Computed values

formula & symmetry & case & method & remark & result & observed \\
\hline
ordered In$_{0.5}$Al$_{0.5}$P & R3m & neutral missing Al atom (site 3 of 4), 48-atom cell & r²SCAN+D3(BJ)-ATM & doubtful: the moment doesn't fit the electron count, so bands are partly filled on this k-mesh & calculated widest gap near the Fermi level 1.110 eV; calculated gap between filled and empty levels 0.000 eV & In0.5Al0.5P (alloy, F-43m): smallest direct gap 2.61 eV (film, 6e+17 carriers per cm³, p-type cladding layer in laser structure, photoreflectance) \\
ordered WSe$_{1.75}$Te$_{0.25}$ & P3m1 & - & HSE06 & - & calculated widest gap near the Fermi level 1.264 eV; calculated gap between filled and empty levels 1.264 eV & - \\
GeSe$_{4}$Tl$_{2}$Zn & I-42m & neutral missing Zn atom, 32-atom cell & PBE & - & calculated widest gap near the Fermi level 0.293 eV; calculated gap between filled and empty levels 0.000 eV & - \\
MgCd2Se3 & P3m1 & - & PBEsol & - & calculated widest gap near the Fermi level 0.825 eV; calculated gap between filled and empty levels 0.825 eV & - \\
BaFe$_{2}$S$_{4}$ & P6$_{3}$ & - & HSE03 & - & calculated widest gap near the Fermi level 2.181 eV; calculated gap between filled and empty levels 2.181 eV; largest spin moment on one atom 3.505 μB & - \\
vacancy-ordered double perovskite cesium hexabromoplatinate & Fm-3m & vanadium substitutional on Pt, 1 in 4 & HSE06 & doubtful & calculated widest gap near the Fermi level 1.748 eV & undoped Cs2PtBr6 (Fm-3m): optical gap 1.88 eV (powder) \\
Cd3HgS4 & Amm2 & Ag substituting for Hg, 1 in 4 & rSCAN & - & calculated widest gap near the Fermi level 0.959 eV; calculated gap between filled and empty levels 0.000 eV & - \\
AlGaO$_{3}$ & R3c & neutral antisite Ga on the Al sublattice, 40-atom cell & PBE & - & calculated widest gap near the Fermi level 3.917 eV; calculated gap between filled and empty levels 3.917 eV & AlGaO3 (alloy, R-3c): band gap 6.45 eV (film, XPS energy-loss onset) \\
potassium hexafluorotitanate(IV) (K$_{2}$TiF$_{6}$) & P-3m1 & - & r²SCAN & - & calculated widest gap near the Fermi level 5.496 eV; calculated gap between filled and empty levels 5.496 eV & - \\
ScInAl2O6 & R3 & Hf substituting for Sc, 1 in 4 & PBE & - & calculated widest gap near the Fermi level 3.020 eV; calculated gap between filled and empty levels 0.000 eV & - \\
Al3InSb4 & P-43m & P substituting for Sb, 1 in 16 & HSE06 & - & calculated widest gap near the Fermi level 1.576 eV; calculated gap between filled and empty levels 1.576 eV & - \\
calcium chloride (CaCl$_{2}$) & Fm-3m & - & r²SCAN & - & calculated widest gap near the Fermi level 5.394 eV; calculated gap between filled and empty levels 5.394 eV & CaCl2 (Pnnm): band gap 10.5 eV (single crystal, XPS and quantum yield) \\
stishovite (silicon dioxide) & - & neutral interstitial Li atom, under +1.5% of biaxial strain in the (001) plane, 24-atom cell & PBEsol & - & calculated widest gap near the Fermi level 5.137 eV; calculated gap between filled and empty levels 0.000 eV & undoped SiO2 (P42/mnm): optical gap 8.75 eV (single crystal, 290 K, optical absorption threshold) \\
ordered AlSe$_{0.75}$S$_{0.25}$ & P3m1 & Sn substitutional on Al (site 4 of 4), 25% Sn & PBE+rVV10L & - & calculated widest gap near the Fermi level 0.714 eV; calculated gap between filled and empty levels 0.000 eV & - \\
ordered Zr$_{0.5}$Ti$_{0.5}$O$_{2}$ & Pc & neutral O self-interstitial, 24-atom cell & LDA & - & calculated widest gap near the Fermi level 2.682 eV; calculated gap between filled and empty levels 2.682 eV & undoped Zr0.5Ti0.5O2 (alloy, Pbcn): band gap 3.65 eV (diffuse reflectance at room temperature) \\
O$_{9}$Pb$_{3}$Ti$_{2}$Zr & P4mm & - & HSE06 & - & calculated widest gap near the Fermi level 3.174 eV; calculated gap between filled and empty levels 3.174 eV & - \\
O$_{8}$SiTiZr$_{2}$ & I-4m2 & Nb substitutional on Zr (site 1 of 2), 1 in 6 & PBE & - & calculated widest gap near the Fermi level 3.022 eV; calculated gap between filled and empty levels 0.406 eV & - \\
InAlSb2 & P-4m2 & under +1% of biaxial strain in the (001) plane & PW91 & - & calculated widest gap near the Fermi level 0.478 eV; calculated gap between filled and empty levels 0.478 eV & - \\
ordered InP$_{0.8}$As$_{0.2}$ & Cm & neutral missing P atom (site 2 of 4), 30-atom cell & HSEsol & - & calculated widest gap near the Fermi level 0.973 eV; calculated gap between filled and empty levels 0.000 eV & - \\
ordered Mg$_{0.2}$Zn$_{0.8}$Te & Cm & - & LDA & - & calculated widest gap near the Fermi level 1.178 eV; calculated gap between filled and empty levels 1.178 eV & - \\
ordered Ge$_{0.5}$Si$_{0.5}$O$_{2}$ & Cmmm & Fe substitutional on Ge, 1 in 4 & revPBE & doubtful & calculated widest gap near the Fermi level 0.534 eV & - \\
AlB$_{2}$GaN$_{4}$ & P3m1 & - & r²SCAN & - & calculated widest gap near the Fermi level 4.183 eV; calculated gap between filled and empty levels 4.183 eV & - \\
ordered MgSe$_{0.25}$Te$_{0.75}$ & P-4m2 & - & HSE06@PBE & - & calculated widest gap near the Fermi level 3.073 eV; calculated gap between filled and empty levels 3.073 eV & - \\
WMoSe4 & P-6m2 & neutral Mo-on-W antisite, 24-atom cell & LDA & - & calculated widest gap near the Fermi level 0.749 eV; calculated gap between filled and empty levels 0.749 eV & Mo0.5W0.5Se2 (monolayer, P63/mmc): optical gap 1.65 eV (monolayer, 12 K, photoluminescence) \\
CrFeO$_{3}$ & R-3 & neutral antisite Fe on the Cr sublattice, 40-atom cell & PBEsol0 & - & calculated widest gap near the Fermi level 3.349 eV; calculated gap between filled and empty levels 3.349 eV; net spin moment of the cell 14 μB; largest spin moment on one atom 3.938 μB & undoped CrFeO3 (alloy, R-3c): band gap 1.67 eV (diffuse reflectance at room temperature) \\
Ga$_{2}$O$_{5}$Si & Pnma & neutral Si self-interstitial, 32-atom cell & r²SCAN & doubtful & calculated widest gap near the Fermi level 1.252 eV & - \\
Cd2AsP3 & C2 & neutral P vacancy (next to 2 P), 24-atom cell & LDA & - & calculated widest gap near the Fermi level 0.669 eV; calculated gap between filled and empty levels 0.000 eV & - \\
cesium triiodide (CsI$_{3}$) & Pnma & - & PBE+D3(BJ) & - & calculated widest gap near the Fermi level 2.517 eV; calculated gap between filled and empty levels 1.646 eV & band gap 1.79 eV (single crystal) \\
In2GaAl2Sb5 & Cm & Hg substituting for In (site 1 of 2), 16.7% Hg & PBEsol & - & calculated widest gap near the Fermi level 0.229 eV; calculated gap between filled and empty levels 0.000 eV & - \\
ordered In$_{0.2}$Ga$_{0.8}$N & I-4 & neutral missing N atom (next to 4 Ga), 30-atom cell & LDA & - & calculated widest gap near the Fermi level 1.821 eV; calculated gap between filled and empty levels 0.000 eV & In0.2Ga0.8N (alloy, P63mc): band gap 2.58 eV (film, 51 nm, band-edge photoluminescence peak) \\
In2GaAlN4 & I-42m & - & PBE & - & calculated widest gap near the Fermi level 0.651 eV; calculated gap between filled and empty levels 0.651 eV & - \\
Ge3SiO8 & C2/m & neutral Si vacancy, 48-atom cell & HSE06 & - & calculated widest gap near the Fermi level 2.679 eV; calculated gap between filled and empty levels 1.586 eV; net spin moment of the cell 4 μB; largest spin moment on one atom 0.717 μB & - \\